Relaxed structures from a DFT study of C on O's site in SrBi2Ta2O9 (Cmc21)

They can include metastable forms and reference structures, such as a clean host or a free molecule. Learned potentials proposed many of the starting structures, and made any amorphous part.

A periodic cell (Bi16CO71Sr8Ta16, charge -2), relaxed in r2SCAN with forces of up to 0.18 eV/Å left:
112
Lattice="0 0 -11.1166 0 11.1055 -5.5583 12.5713 -2.7764 0" pbc="T T T"
O 10.392 8.428 -15.543
O 1.705 8.387 -15.389
O 6.329 8.38 -15.146
O 0 6.692 -14.087
O 3.946 7.323 -14.07
Ta 10.465 4.189 -14.005
O 8.629 4.565 -14.049
Ta 2.118 6.952 -14.004
Sr 0.01 9.74 -13.977
Bi 5.047 3.963 -13.564
Bi 7.53 6.771 -13.558
Bi 5.046 9.581 -13.565
O 10.461 2.685 -12.757
O 10.425 8.229 -12.755
O 2.108 5.453 -12.749
O 1.699 2.713 -12.606
O 10.89 5.491 -12.604
O 1.685 8.254 -12.6
O 6.384 2.771 -12.39
O 6.24 5.494 -12.338
O 6.311 8.252 -12.346
O 8.618 6.586 -11.364
O 3.945 9.403 -11.37
O 8.619 1.012 -11.348
O 12.559 1.636 -11.293
O 3.947 3.794 -11.281
O 12.543 7.167 -11.268
Sr 0.003 1.386 -11.169
Ta 10.463 1.384 -11.227
Ta 2.108 4.15 -11.219
Sr 12.567 4.16 -11.188
Ta 10.458 6.93 -11.229
Ta 2.097 9.714 -11.243
Bi 7.572 -1.237 -10.791
Bi 7.52 4.315 -10.827
Bi 5.071 7.102 -10.781
Bi 4.906 1.525 -10.532
O 2.093 0.092 -9.97
O 10.43 2.873 -9.97
O 2.096 5.642 -9.963
O 10.455 8.419 -9.976
O 10.842 0.079 -9.834
O 1.69 2.835 -9.829
O 10.836 5.606 -9.825
O 1.699 8.384 -9.834
O 6.308 0.021 -9.573
O 6.383 2.875 -9.6
O 6.329 5.698 -9.625
O 6.295 8.448 -9.566
O 12.465 -1.639 -8.559
O 8.612 -0.97 -8.55
O 12.558 3.921 -8.52
O 8.613 4.554 -8.478
O 3.945 7.326 -8.543
Ta 10.479 -1.379 -8.439
Ta 2.186 1.41 -8.43
Sr 12.567 1.392 -8.424
C 4.112 1.704 -8.411
Ta 10.454 4.182 -8.438
Sr 12.57 6.947 -8.424
Ta 2.114 6.962 -8.449
Bi 7.553 1.187 -8.012
Bi 4.916 3.776 -8.001
Bi 7.53 6.719 -7.983
Bi 5.057 9.584 -7.996
O 1.983 -0.11 -7.177
O 10.446 2.672 -7.196
O 2.106 5.463 -7.191
O 10.462 8.23 -7.206
O 10.863 -0.061 -7.037
O 1.645 2.72 -7.047
O 10.881 5.487 -7.043
O 1.694 8.27 -7.048
O 6.298 -0.093 -6.779
O 6.287 8.242 -6.797
O 6.402 2.736 -6.715
O 6.281 5.532 -6.689
O 8.626 0.999 -5.759
O 3.924 3.748 -5.782
O 8.632 6.576 -5.758
O 3.952 9.368 -5.763
Sr 0.005 1.362 -5.655
Ta 10.465 1.381 -5.665
O 12.563 1.657 -5.738
Ta 2.082 4.148 -5.676
Ta 10.465 6.94 -5.667
O 12.565 7.195 -5.731
Ta 2.11 9.716 -5.665
Sr 0.005 6.946 -5.634
Bi 5.052 1.542 -5.288
Bi 7.509 4.318 -5.258
Bi 5.077 7.072 -5.258
Bi 7.562 -1.213 -5.193
O 2.102 0.081 -4.405
O 10.439 2.872 -4.41
O 2.12 5.632 -4.406
O 10.891 0.066 -4.273
O 1.677 2.835 -4.272
O 10.874 5.618 -4.269
O 6.279 0.096 -4.027
O 6.29 2.863 -4.026
O 6.25 5.606 -3.975
O 8.644 -1.018 -3.025
O -0.001 1.137 -2.972
O 3.944 1.758 -3.011
Ta 10.484 -1.375 -2.892
Ta 2.109 1.402 -2.893
Sr 0.003 4.182 -2.852
Bi 7.533 1.251 -2.423
O 2.103 -0.093 -1.639
O 10.875 -0.066 -1.491
O 6.357 -0.153 -1.288

A periodic cell (Bi16CO71Sr8Ta16), relaxed in r2SCAN with forces of up to 0.68 eV/Å left:
112
Lattice="0 0 -11.1166 0 11.1055 -5.5583 12.5713 -2.7764 0" pbc="T T T"
O 10.388 8.423 -15.521
O 1.683 8.4 -15.382
O 6.3 8.452 -15.105
O 12.557 3.922 -14.087
O 8.639 4.578 -14.133
O 3.95 7.325 -14.119
Ta 10.514 4.19 -13.999
Ta 2.1 6.953 -14.017
Sr 0.028 9.769 -13.967
Bi 5.042 3.999 -13.538
Bi 7.554 6.827 -13.509
Bi 4.993 9.601 -13.517
O 10.476 2.695 -12.752
O 2.101 5.466 -12.763
O 10.444 8.244 -12.744
O 1.702 2.708 -12.604
O 10.879 5.504 -12.604
O 1.69 8.257 -12.606
O 6.369 2.747 -12.423
O 6.263 5.504 -12.331
O 6.291 8.241 -12.321
O 8.631 1.008 -11.361
O 3.958 3.822 -11.398
O 3.952 9.365 -11.364
O 0.021 4.401 -11.285
O 8.616 6.587 -11.332
O 12.565 7.175 -11.255
Ta 10.479 1.381 -11.228
Ta 2.1 4.172 -11.224
Sr 0.007 6.94 -11.181
Ta 10.468 6.937 -11.211
Ta 2.088 9.726 -11.246
Sr 0.041 1.405 -11.139
Bi 7.536 -1.224 -10.8
Bi 7.519 4.319 -10.849
Bi 5.01 7.159 -10.793
Bi 4.883 1.596 -10.59
O 2.199 0.099 -9.968
O 10.457 2.863 -9.973
O 2.128 5.641 -9.966
O 10.459 8.418 -9.955
O 10.863 0.073 -9.841
O 1.804 2.833 -9.833
O 10.863 5.608 -9.832
O 1.735 8.388 -9.825
O 6.193 3.046 -9.659
O 6.3 0.117 -9.571
O 6.271 5.686 -9.585
O 6.282 8.422 -9.558
O 12.511 -1.602 -8.536
O 8.636 -0.868 -8.512
O 8.631 4.568 -8.546
O 0.007 6.697 -8.529
O 3.97 7.229 -8.511
Ta 10.543 -1.372 -8.436
Ta 2.341 1.444 -8.406
Sr 0.038 4.149 -8.41
Ta 10.465 4.172 -8.444
Ta 2.098 6.97 -8.434
Sr 0.003 9.711 -8.42
Bi 4.934 4.308 -8.214
C 4.232 1.749 -8.086
Bi 7.614 1.033 -8
Bi 7.594 6.715 -7.97
Bi 5.057 9.507 -7.961
O 5.348 2.171 -7.469
O 2.026 -0.107 -7.181
O 10.452 2.678 -7.196
O 2.095 5.461 -7.189
O 10.468 8.23 -7.191
O 10.893 5.49 -7.051
O 10.873 -0.053 -7.036
O 1.666 2.726 -7.028
O 1.708 8.278 -7.044
O 6.329 -0.174 -6.767
O 6.333 5.325 -6.843
O 6.318 8.18 -6.764
O 8.616 0.992 -5.783
O 8.64 6.511 -5.767
Sr 0.022 1.388 -5.666
Ta 10.478 1.387 -5.661
O 12.542 1.64 -5.71
O 3.96 3.809 -5.723
Ta 2.137 4.138 -5.676
Ta 10.5 6.943 -5.663
O 3.964 9.289 -5.719
O 0.003 9.994 -5.715
Sr 0.015 6.924 -5.649
Ta 2.124 9.726 -5.638
Bi 7.54 -1.225 -5.165
Bi 5.016 7.146 -5.158
Bi 7.642 4.41 -5.092
Bi 4.877 1.512 -5.036
O 2.155 0.093 -4.408
O 10.422 2.877 -4.406
O 2.093 5.653 -4.411
O 10.861 0.053 -4.261
O 1.702 2.836 -4.265
O 10.896 5.62 -4.275
O 6.293 2.856 -4.139
O 6.227 0.056 -3.962
O 6.32 5.68 -3.985
O 0.029 1.127 -2.97
O 3.948 1.781 -3.01
Ta 10.463 -1.367 -2.881
O 8.626 -1.027 -2.944
Ta 2.053 1.394 -2.874
Sr 0.01 4.178 -2.879
Bi 7.544 1.208 -2.396
O 2.136 -0.097 -1.627
O 10.91 -0.065 -1.49
O 6.315 -0.165 -1.243

A periodic cell (Bi16CO71Sr8Ta16, charge +2), relaxed in r2SCAN with forces of up to 0.69 eV/Å left:
112
Lattice="0 0 -11.1166 0 11.1055 -5.5583 12.5713 -2.7764 0" pbc="T T T"
O 1.719 8.383 -15.397
O 10.545 8.391 -15.445
O 6.213 8.56 -15.191
O 8.649 4.56 -14.081
O 0.021 6.735 -14.051
O 3.972 7.306 -14.102
Ta 10.493 4.191 -13.977
Ta 2.078 6.961 -14.01
Sr 12.566 6.956 -13.994
Bi 5.107 4.234 -13.672
Bi 7.667 6.729 -13.407
Bi 4.926 9.392 -13.413
O 10.536 2.729 -12.669
O 2.099 5.487 -12.728
O 10.51 8.319 -12.712
O 1.724 2.707 -12.586
O 10.898 5.546 -12.622
O 1.721 8.287 -12.618
O 6.203 2.677 -12.387
O 6.339 5.429 -12.318
O 6.313 8.183 -12.315
Bi 4.479 1.534 -11.76
O 3.97 3.773 -11.425
O 8.662 6.676 -11.35
O 8.601 1.058 -11.305
O 3.962 9.244 -11.286
O 0.067 10.019 -11.332
Sr 0.004 1.402 -11.206
Ta 10.434 1.374 -11.209
Ta 2.102 4.181 -11.227
O 0.058 4.359 -11.208
Sr 0.005 6.913 -11.208
Ta 10.499 6.961 -11.219
Ta 2.094 9.703 -11.22
Bi 7.362 -1.243 -10.958
Bi 5.037 7.099 -10.763
Bi 7.435 4.108 -10.549
O 2.184 0.065 -9.966
O 5.597 0.242 -9.874
O 10.474 2.811 -9.894
O 2.178 5.641 -9.947
O 10.926 5.603 -9.859
O 10.512 8.394 -9.893
O 10.88 0.006 -9.833
O 1.892 2.815 -9.805
O 1.693 8.384 -9.829
O 6.29 8.457 -9.573
O 6.336 5.772 -9.549
C 5.499 1.096 -8.916
O 8.515 -1.022 -8.568
O 4.299 1.57 -8.617
Ta 10.316 -1.336 -8.462
Ta 2.075 1.354 -8.458
O 8.667 4.603 -8.544
O 0.021 6.672 -8.516
O 3.963 7.368 -8.526
O 0.183 1.18 -8.446
Sr 0.03 4.151 -8.423
Ta 10.513 4.192 -8.444
Ta 2.106 6.957 -8.44
Sr 12.566 6.956 -8.421
Bi 5.305 4.109 -8.2
Bi 4.954 9.498 -8.121
Bi 7.657 6.839 -7.998
Bi 7.561 1.323 -7.787
O 2.308 -0.108 -7.197
O 2.138 5.486 -7.151
O 10.829 -0.033 -7.094
O 10.466 2.749 -7.112
O 10.902 5.531 -7.064
O 1.666 8.273 -7.066
O 10.488 8.297 -7.129
O 1.962 2.701 -7.041
O 6.371 5.518 -6.845
O 6.343 8.321 -6.812
O 6.286 -0.122 -6.717
O 6.369 2.776 -6.654
O 3.939 9.267 -5.865
O 0.015 4.323 -5.764
O 8.649 6.628 -5.772
Sr 12.558 -1.34 -5.688
O 8.642 1.015 -5.668
Ta 10.513 1.392 -5.653
Ta 2.214 4.167 -5.666
Ta 10.515 6.945 -5.654
Ta 2.11 9.69 -5.688
O 0.026 9.98 -5.73
Sr 0.012 6.896 -5.649
O 4.026 3.869 -5.465
Bi 7.543 -1.174 -5.205
Bi 5.053 1.682 -5.169
Bi 7.6 4.427 -5.216
Bi 5.014 7.167 -5.218
O 2.162 0.088 -4.402
O 2.065 5.637 -4.381
O 10.884 0.019 -4.271
O 1.72 2.823 -4.272
O 10.524 2.816 -4.328
O 10.882 5.582 -4.29
O 6.297 0.16 -4.005
O 6.308 5.698 -4.006
O 6.364 2.925 -3.942
Ta 10.431 -1.346 -2.869
O 8.597 -1.006 -2.889
O 0.037 1.148 -2.919
Ta 1.999 1.408 -2.931
Sr 0.008 4.199 -2.87
O 3.962 1.739 -2.809
Bi 7.527 1.293 -2.487
O 2.155 -0.066 -1.615
O 10.891 -0.02 -1.495
O 6.163 -0.028 -1.311

A periodic cell (Bi16CO71Sr8Ta16, charge +4), relaxed in r2SCAN with forces of up to 0.81 eV/Å left:
112
Lattice="0 0 -11.1166 0 11.1055 -5.5583 12.5713 -2.7764 0" pbc="T T T"
O 10.517 8.396 -15.45
O 1.749 8.393 -15.389
O 6.255 8.522 -15.119
O 8.645 4.54 -14.088
O 0.03 6.737 -14.082
Ta 10.502 4.186 -13.987
Sr 12.566 6.941 -14.013
Ta 2.079 6.965 -13.994
O 3.975 7.339 -14.022
Bi 5.107 4.207 -13.623
Bi 7.597 6.879 -13.561
Bi 4.904 9.393 -13.394
O 2.077 5.455 -12.771
O 10.526 2.718 -12.683
O 10.419 8.281 -12.717
O 1.718 2.669 -12.586
O 10.909 5.52 -12.623
O 1.701 8.278 -12.601
O 6.214 2.697 -12.386
O 6.373 5.507 -12.366
O 6.329 8.22 -12.29
Bi 4.489 1.534 -11.759
O 3.963 3.781 -11.503
O 8.602 1.021 -11.341
O 8.664 6.458 -11.294
O 3.972 9.24 -11.264
O 0.02 10.012 -11.323
Sr 12.563 -1.386 -11.204
Ta 10.436 1.364 -11.215
Ta 2.099 4.173 -11.235
O 0.055 4.334 -11.223
Sr 0.007 6.893 -11.202
Ta 10.565 6.956 -11.223
Ta 2.122 9.699 -11.224
Bi 7.364 -1.208 -10.919
Bi 7.725 4.55 -10.82
Bi 5.041 7.036 -10.702
O 2.186 0.086 -9.998
O 2.184 5.661 -9.999
O 10.485 2.811 -9.915
O 10.919 5.588 -9.856
O 10.462 8.387 -9.92
O 10.861 0.002 -9.83
O 5.592 0.205 -9.815
O 1.908 2.824 -9.802
O 1.698 8.398 -9.827
O 6.318 5.558 -9.546
O 6.33 8.366 -9.534
C 5.526 1.143 -8.942
O 4.347 1.648 -8.644
O 8.65 4.557 -8.588
Ta 10.3 -1.336 -8.455
O 8.501 -0.994 -8.544
Ta 2.056 1.352 -8.464
O 0.029 6.669 -8.514
Ta 2.094 6.956 -8.456
O 3.985 7.302 -8.529
O 0.17 1.168 -8.448
Sr 0.015 4.147 -8.446
Ta 10.502 4.174 -8.441
Sr 12.568 6.942 -8.403
Bi 4.962 9.47 -8.078
Bi 7.594 6.804 -7.959
Bi 7.598 1.354 -7.776
Bi 4.954 4.203 -7.697
O 2.304 -0.141 -7.229
O 2.173 5.43 -7.235
O 10.834 -0.049 -7.077
O 10.479 2.721 -7.124
O 10.875 5.52 -7.065
O 1.7 8.245 -7.057
O 10.503 8.293 -7.146
O 1.968 2.673 -7.042
O 6.35 8.334 -6.765
O 6.284 -0.019 -6.687
O 6.357 2.838 -6.71
O 6.258 5.604 -6.722
O 3.958 9.297 -5.864
O 0.077 4.335 -5.784
O 8.633 6.629 -5.779
Sr 0.011 1.433 -5.679
O 4.043 3.989 -5.734
Ta 2.108 4.195 -5.663
Ta 10.499 6.949 -5.661
Ta 2.114 9.69 -5.682
O 0.026 9.954 -5.727
O 8.628 1.047 -5.63
Ta 10.482 1.378 -5.648
Sr 12.567 4.156 -5.645
Bi 7.538 -1.205 -5.179
Bi 5.003 7.192 -5.186
Bi 5.103 1.571 -5.148
Bi 7.628 4.416 -5.131
O 2.159 0.104 -4.445
O 2.122 5.67 -4.42
O 10.91 0.024 -4.287
O 1.811 2.849 -4.269
O 10.553 2.814 -4.349
O 10.858 5.586 -4.294
O 6.277 0.107 -3.979
O 6.357 2.915 -3.974
O 6.332 5.738 -3.97
O 0.041 1.149 -2.982
Ta 10.438 -1.351 -2.881
O 8.602 -1.002 -2.938
Ta 2.008 1.388 -2.924
O 3.978 1.71 -2.806
Sr 0.006 4.19 -2.847
Bi 7.544 1.29 -2.438
O 2.143 -0.103 -1.654
O 10.891 -0.033 -1.507
O 6.161 -0.022 -1.291

A periodic cell (Bi16CO71Sr8Ta16, charge -1, atomic moments summing to 0.6 μB), relaxed in r2SCAN:
112
Lattice="0 0 -11.1166 0 11.1055 -5.5583 12.5713 -2.7764 0" pbc="T T T"
O 10.415 8.423 -15.533
O 1.701 8.374 -15.395
O 6.305 8.392 -15.141
O 12.566 3.913 -14.089
O 8.623 4.561 -14.056
O 3.944 7.322 -14.069
Ta 10.46 4.181 -14.005
Ta 2.107 6.949 -14.008
Sr 12.564 6.937 -13.981
Bi 5.061 3.989 -13.567
Bi 7.547 6.768 -13.558
Bi 5.032 9.531 -13.563
O 10.468 2.678 -12.751
O 10.462 8.232 -12.759
O 2.1 5.448 -12.748
O 1.71 2.704 -12.599
O 10.884 5.483 -12.604
O 1.683 8.253 -12.605
O 6.385 2.769 -12.388
O 6.255 5.495 -12.341
O 6.305 8.247 -12.347
O 8.623 6.604 -11.38
O 3.941 9.371 -11.362
O 8.614 1.008 -11.343
O 12.566 1.609 -11.277
O 3.959 3.798 -11.287
O 12.562 7.174 -11.295
Sr 12.565 -1.396 -11.193
Ta 10.456 1.377 -11.227
Sr 12.565 4.145 -11.192
Ta 2.115 4.154 -11.225
Ta 10.465 6.928 -11.233
Ta 2.096 9.691 -11.222
Bi 7.525 -1.226 -10.806
Bi 7.537 4.318 -10.823
Bi 5.069 7.092 -10.771
Bi 4.944 1.562 -10.623
O 2.068 0.068 -9.971
O 10.433 2.862 -9.967
O 2.099 5.638 -9.966
O 10.466 8.413 -9.973
O 10.844 0.061 -9.831
O 1.735 2.827 -9.814
O 10.844 5.605 -9.834
O 1.697 8.379 -9.831
O 6.272 0.054 -9.567
O 6.386 2.884 -9.603
O 6.339 5.692 -9.618
O 6.293 8.445 -9.566
O 12.514 -1.647 -8.556
O 8.604 -0.994 -8.51
C 4.053 1.782 -8.481
O 12.559 3.923 -8.527
O 8.617 4.561 -8.484
O 3.944 7.322 -8.535
Ta 10.451 -1.375 -8.443
Ta 2.052 1.377 -8.423
Sr 12.559 1.402 -8.429
Ta 10.457 4.181 -8.441
Ta 2.109 6.949 -8.442
Sr 12.564 6.944 -8.417
Bi 7.557 1.191 -7.999
Bi 4.953 3.861 -8.003
Bi 7.545 6.729 -7.984
Bi 5.043 9.562 -7.998
O 2.053 -0.112 -7.196
O 10.454 2.673 -7.198
O 2.094 5.45 -7.195
O 10.452 8.231 -7.2
O 1.687 8.26 -7.051
O 10.877 -0.065 -7.046
O 1.618 2.71 -7.037
O 10.874 5.486 -7.046
O 6.257 -0.073 -6.794
O 6.292 8.246 -6.786
O 6.367 2.726 -6.749
O 6.287 5.518 -6.71
O 8.622 0.998 -5.782
O 3.922 3.761 -5.801
O 8.626 6.57 -5.756
O 3.946 9.351 -5.771
Ta 10.465 1.379 -5.667
O 12.556 1.655 -5.725
Ta 2.077 4.143 -5.673
Ta 10.464 6.936 -5.666
O 12.557 7.183 -5.74
Ta 2.105 9.705 -5.671
Sr 12.551 -1.413 -5.622
Sr 12.566 4.165 -5.636
Bi 7.521 4.333 -5.251
Bi 5.068 7.076 -5.256
Bi 7.542 -1.206 -5.204
Bi 5.037 1.556 -5.247
O 2.102 0.079 -4.412
O 10.426 2.865 -4.408
O 2.12 5.624 -4.402
O 10.877 0.061 -4.274
O 1.682 2.829 -4.27
O 10.865 5.61 -4.27
O 6.267 0.103 -4.025
O 6.292 2.867 -4.027
O 6.256 5.612 -3.984
O 12.568 -1.636 -2.962
O 8.63 -1.02 -3.029
O 3.946 1.757 -3.016
Ta 10.469 -1.377 -2.891
Ta 2.107 1.397 -2.892
Sr -0.001 4.173 -2.852
Bi 7.541 1.246 -2.431
O 2.102 -0.102 -1.642
O 10.866 -0.069 -1.491
O 6.337 -0.142 -1.287

A periodic cell (Bi16CO71Sr8Ta16, charge +1, atomic moments summing to 0.7 μB), relaxed in r2SCAN with forces of up to 0.97 eV/Å left:
112
Lattice="0 0 -11.1166 0 11.1055 -5.5583 12.5713 -2.7764 0" pbc="T T T"
O 10.419 8.414 -15.509
O 1.68 8.392 -15.38
O 6.298 8.455 -15.104
O 12.547 3.92 -14.077
O 8.631 4.574 -14.149
O 3.953 7.328 -14.124
Ta 10.513 4.179 -13.993
Ta 2.1 6.95 -14.011
Sr 0.014 9.738 -13.966
Bi 5.052 4.03 -13.542
Bi 7.567 6.826 -13.523
Bi 5.018 9.597 -13.539
O 2.115 5.459 -12.762
O 10.45 2.685 -12.749
O 10.463 8.243 -12.743
O 1.696 2.703 -12.604
O 10.866 5.497 -12.604
O 1.688 8.239 -12.596
O 6.337 2.728 -12.395
O 6.288 5.502 -12.346
O 6.305 8.258 -12.345
O 3.954 3.812 -11.369
O 3.956 9.348 -11.369
O 8.629 0.998 -11.339
O 0.013 4.406 -11.305
O 8.618 6.576 -11.332
Sr 0.025 1.39 -11.167
Ta 10.477 1.375 -11.224
Ta 2.081 4.164 -11.228
Sr 0.003 6.937 -11.175
Ta 10.474 6.937 -11.206
O 12.566 7.163 -11.241
Ta 2.089 9.716 -11.243
Bi 7.518 -1.2 -10.813
Bi 7.579 4.355 -10.842
Bi 5.006 7.216 -10.833
Bi 4.946 1.676 -10.688
O 2.186 0.081 -9.955
O 10.463 2.854 -9.967
O 2.107 5.624 -9.957
O 10.447 8.414 -9.95
O 10.887 0.059 -9.838
O 1.763 2.832 -9.836
O 10.866 5.602 -9.835
O 1.757 8.375 -9.816
O 6.292 0.134 -9.569
O 6.213 3.088 -9.638
O 6.301 5.724 -9.612
O 6.274 8.441 -9.569
O 8.636 4.592 -8.576
O 12.562 -1.611 -8.514
O 8.656 -0.868 -8.492
O 0.009 6.7 -8.518
O 3.989 7.159 -8.522
Ta 10.555 -1.371 -8.435
Ta 2.22 1.404 -8.433
Sr 0.04 4.164 -8.404
Ta 10.467 4.17 -8.442
Ta 2.104 6.952 -8.434
Sr 0.006 9.696 -8.419
Bi 4.983 4.475 -8.344
C 4.178 1.723 -8.077
Bi 7.658 1.011 -8.004
Bi 5.067 9.519 -7.975
Bi 7.64 6.758 -7.938
O 5.186 2.194 -7.471
O 2.013 -0.15 -7.196
O 10.438 2.674 -7.197
O 2.104 5.453 -7.174
O 10.453 8.225 -7.187
O 10.892 -0.061 -7.042
O 1.718 2.726 -7.044
O 10.885 5.484 -7.049
O 1.727 8.267 -7.04
O 6.334 5.332 -6.899
O 6.33 -0.143 -6.775
O 6.33 8.201 -6.762
O 8.627 0.973 -5.802
O 8.635 6.508 -5.781
Sr 0.021 1.385 -5.651
Ta 10.494 1.385 -5.659
O 12.533 1.626 -5.716
Ta 2.155 4.135 -5.657
Ta 10.508 6.935 -5.661
O 3.968 9.285 -5.706
O -0.001 9.976 -5.722
O 3.963 3.795 -5.587
Sr 0.016 6.916 -5.647
Ta 2.129 9.703 -5.649
Bi 7.541 -1.199 -5.168
Bi 5.009 7.153 -5.157
Bi 7.647 4.4 -5.083
Bi 4.863 1.539 -4.992
O 2.161 0.088 -4.412
O 10.418 2.867 -4.404
O 2.071 5.649 -4.402
O 10.855 0.043 -4.26
O 1.674 2.818 -4.267
O 10.883 5.608 -4.277
O 6.31 2.857 -4.086
O 6.321 5.683 -3.998
O 6.233 0.067 -3.94
O 0.021 1.111 -2.958
O 3.939 1.784 -2.987
Ta 10.454 -1.37 -2.877
O 8.614 -1.019 -2.935
Ta 2.04 1.387 -2.873
Sr 0.004 4.175 -2.879
Bi 7.547 1.219 -2.401
O 2.132 -0.103 -1.619
O 10.903 -0.07 -1.489
O 6.296 -0.143 -1.239

A periodic cell (Bi16CO71Sr8Ta16, charge +3, atomic moments summing to 0.7 μB), relaxed in r2SCAN with forces of up to 0.74 eV/Å left:
112
Lattice="0 0 -11.1166 0 11.1055 -5.5583 12.5713 -2.7764 0" pbc="T T T"
O 10.531 8.389 -15.453
O 1.734 8.372 -15.403
O 6.238 8.545 -15.149
O 8.652 4.564 -14.061
O 0.027 6.718 -14.092
O 3.975 7.325 -14.059
Ta 10.504 4.182 -13.988
Ta 2.086 6.956 -14.009
Sr -0.001 9.716 -14.014
Bi 5.1 4.215 -13.62
Bi 7.634 6.811 -13.508
Bi 4.929 9.409 -13.402
O 10.532 2.716 -12.685
O 2.076 5.473 -12.743
O 10.409 8.274 -12.716
O 1.706 2.694 -12.596
O 10.929 5.522 -12.628
O 1.702 8.281 -12.619
O 6.207 2.695 -12.371
O 6.365 5.477 -12.343
O 6.329 8.204 -12.304
Bi 4.497 1.532 -11.737
O 3.959 3.778 -11.469
O 8.608 1.02 -11.344
O 8.67 6.422 -11.299
O 3.958 9.245 -11.275
O 0.021 10.018 -11.325
Sr 12.568 -1.384 -11.206
Ta 10.442 1.364 -11.215
Ta 2.094 4.172 -11.233
O 0.047 4.344 -11.209
Sr 0.01 6.891 -11.214
Ta 10.543 6.943 -11.223
Ta 2.102 9.697 -11.227
Bi 7.375 -1.223 -10.928
Bi 7.648 4.47 -10.73
Bi 5.03 7.1 -10.723
O 2.182 0.059 -9.971
O 2.178 5.64 -9.968
O 10.455 2.82 -9.919
O 10.945 5.592 -9.86
O 10.455 8.377 -9.913
O 10.863 0.004 -9.831
O 5.59 0.26 -9.818
O 1.889 2.804 -9.816
O 1.679 8.38 -9.841
O 6.305 8.433 -9.55
O 6.326 5.693 -9.541
C 5.485 1.157 -8.893
O 8.508 -1.017 -8.573
O 4.275 1.587 -8.57
O 8.676 4.634 -8.582
Ta 10.305 -1.346 -8.46
O 0.157 1.153 -8.459
Ta 2.051 1.35 -8.46
O 0.015 6.667 -8.529
Ta 2.094 6.958 -8.454
O 3.966 7.347 -8.536
Sr 0.02 4.143 -8.428
Ta 10.52 4.182 -8.446
Sr 0.001 9.732 -8.415
Bi 4.963 9.493 -8.092
Bi 5.178 4.149 -7.951
Bi 7.644 6.842 -7.953
Bi 7.563 1.367 -7.79
O 2.277 -0.121 -7.2
O 2.101 5.474 -7.188
O 10.835 -0.057 -7.085
O 1.901 2.691 -7.057
O 10.468 2.726 -7.132
O 10.901 5.519 -7.062
O 1.678 8.266 -7.072
O 10.51 8.288 -7.144
O 6.337 5.561 -6.767
O 6.344 8.333 -6.778
O 6.272 -0.074 -6.69
O 6.402 2.785 -6.602
O 3.949 9.279 -5.863
O 4.048 3.923 -5.768
O 0.036 4.326 -5.75
O 8.646 6.642 -5.781
O 8.639 1.016 -5.667
Sr 0.005 1.441 -5.679
Ta 10.501 1.381 -5.657
Ta 2.189 4.178 -5.69
Sr 0.014 6.901 -5.652
Ta 10.517 6.942 -5.66
Ta 2.111 9.688 -5.686
O 0.029 9.965 -5.724
Bi 7.547 -1.166 -5.193
Bi 7.617 4.411 -5.15
Bi 5.008 7.179 -5.197
Bi 5.093 1.625 -5.148
O 2.153 0.075 -4.411
O 2.136 5.634 -4.398
O 10.881 0.014 -4.282
O 1.81 2.829 -4.285
O 10.51 2.817 -4.348
O 10.868 5.579 -4.297
O 6.301 0.151 -3.982
O 6.332 5.737 -3.97
O 6.348 2.947 -3.934
O 0.04 1.155 -2.975
Ta 10.431 -1.35 -2.878
O 8.598 -0.999 -2.894
Ta 2.012 1.398 -2.929
Sr 0.015 4.181 -2.881
O 3.971 1.72 -2.785
Bi 7.543 1.299 -2.434
O 2.142 -0.077 -1.625
O 10.9 -0.033 -1.506
O 6.162 -0.017 -1.284
